[DFT-HSE06] half-Heusler PdSbSc: theoretical smallest valence-to-conduction band separation at the same k-point = 1.42 eV, bandgap calculated with spin–orbit coupling (SOC) = 0.39 eV; vs experimental value: band gap 0.23 eV
[r²SCANh] AsCu3S2Se2 [C2]: theoretical smallest valence-to-conduction band separation at the same k-point = 0.50 eV, density = 5.16 g/cm³, decomposition energy ΔEd (compound minus competing phases) = 7 meV per atom
[DFT-HSE06] BaFPZn [P4/nmm]: theoretical smallest valence-to-conduction band separation at the same k-point = 1.24 eV, bandgap calculated with spin–orbit coupling (SOC) = 1.21 eV, density = 5.11 g/cm³, decomposition energy ΔEd (compound minus competing phases) = -8 meV per atom
[DFT-HSE06] Ca3MgTe4 [Cmmm]: theoretical smallest valence-to-conduction band separation at the same k-point = 2.45 eV, bandgap calculated with spin–orbit coupling (SOC) = 1.92 eV